Calculated properties

elemental chlorine (No. 64) (at p = 6 GPa) was studied in TASK, where its harmonic mean of the directional hole effective masses equals 0.976 m0. Within PBEsol, CdNa4As2 (No. 166) is found to have a harmonic mean of the directional hole effective masses of 0.611 m0. Al2InScCu4S4Se4 (No. 5) was studied in PBEsol, where its harmonic mean of the directional hole effective masses equals 0.451 m0. C12H30I4N2 (C2/m) (at 3 GPa) was studied in r2SCAN (remark: doubtful), where its harmonic mean of the directional hole effective masses equals 3.090 m0. WHfO5 (No. 6) ((001) in-plane biaxial strain of -1%) was studied in PBEsol (remark: doubtful), where its harmonic mean of the directional hole effective masses equals 2.467 m0. SnZrHfS3Se3 (No. 8) was studied in r²SCAN+D3(BJ), where its harmonic mean of the directional hole effective masses equals 0.511 m0 and its median ħω of optical transitions equals 4.306 eV. Within r2SCAN, orthorhombic beryllium silicon nitride (No. 33) ((001) in-plane biaxial strain of +1.5%) is found to have a harmonic mean of the directional hole effective masses of 0.731 m0, an energy difference ΔE with respect to the unstrained lattice of 6.572 meV atom⁻¹ and an average of the two in-plane principal stresses (tension taken as positive) of 8.497 GPa. Within AM05+U, CuBiO2 (No. 166) is found to have a harmonic mean of the directional hole effective masses of 1.471 m0. Within MS1, C6H2F4O2 (P21/c) (+3% biaxial strain in the (010) plane, other dimensions held) (remark: doubtful) is found to have a harmonic mean of the directional hole effective masses of 8.044 m0. NaLiMoO4 (I-4) was studied in PBEsol (remark: doubtful), where its harmonic mean of the directional hole effective masses equals 6.893 m0. Sn2BiNaO6 (No. 123) was studied in r²SCAN+rVV10 (remark: doubtful), where its harmonic mean of the directional hole effective masses equals 1.565 m0. Sr2NaKCl6 (No. 146) ((10-10) in-plane biaxial strain of -0.8%) was studied in r2SCAN (remark: doubtful), where its harmonic mean of the directional hole effective masses equals 1.679 m0. Within MS-B86bl, PdTe2Br6 (No. 2) (at p = 8 GPa) is found to have a harmonic mean of the directional hole effective masses of 0.631 m0. C2H4N4 (P21/c) (at 1 GPa) was studied in rVV10 (remark: doubtful), where its harmonic mean of the directional hole effective masses equals 6.169 m0. Within rVV10, elemental fluorine (No. 166) (at p = 6 GPa) (remark: doubtful: two programs disagree under rVV10) is found to have a harmonic mean of the directional hole effective masses of 2.378 m0. P2TeO8 (C2/m) was studied in AK13 (remark: doubtful), where its harmonic mean of the directional hole effective masses equals 1.420 m0. C10H4Cl2N4Se4 (No. 14) was studied in r²SCAN+D3(BJ)-ATM, where its harmonic mean of the directional hole effective masses equals 1.712 m0. In the lab, unstrained MoS2 (2H, P63/mmc) shows a hole mass of 0.8 m_e (in the basal plane, 20 K, ARPES). Within r²SCAN+D3(BJ), 3R-MoS2 (R3m) (+3% shear strain between [1-100] and [0001]) is found to have a harmonic mean of the directional hole effective masses of 0.709 m0, an energy difference ΔE with respect to the unstrained lattice of 0.992 meV atom⁻¹ and a shear stress of 0.622 GPa. C2N2Se (No. 64) was studied in PBEsol, where its harmonic mean of the directional hole effective masses equals 1.800 m0. Within PBEsol, CaPb4O5 (No. 87) is found to have a harmonic mean of the directional hole effective masses of 0.469 m0, a G_VRH of 23.26 GPa, a polycrystalline Young's modulus (Hill) of 59.44 GPa, an elastic modulus C11 of 62.89 GPa and an elastic modulus C12 of 15.58 GPa. Within rVV10, C6H4F8N2O6 (No. 2) (remark: doubtful) is found to have a harmonic mean of the directional hole effective masses of 8.966 m0. When WSe2 (monolayer, P63/mmc) is measured, the hole mass is 0.45 m_e (monolayer, temperature dependence of Shubnikov-de Haas oscillation amplitude). tungsten(IV) selenide (No. 187) (+3% (0001) biaxial strain, out-of-plane dimension fixed) was studied in GFN1-xTB (tight binding) (remark: doubtful: it relaxed to a cell whose proportions differ from the given one's by over 8%), where its harmonic mean of the directional hole effective masses equals 0.705 m0, its energy difference ΔE with respect to the unstrained lattice equals 20.61 meV atom⁻¹ and its average of the two in-plane principal stresses (tension taken as positive) equals 5.350 GPa. HgCdMgTe3 (No. 20) was studied in r2SCAN, where its harmonic mean of the directional hole effective masses equals 0.246 m0, its G_VRH equals 13.82 GPa, its polycrystalline Young's modulus (Hill) equals 37.12 GPa, its Hill-averaged Poisson ratio equals 0.343 and its polycrystalline longitudinal sound velocity equals 3.178 km s⁻¹. Within LAK, CH7N7O4 (No. 7) (at p = 1 GPa) (remark: doubtful) is found to have a harmonic mean of the directional hole effective masses of 4.225 m0.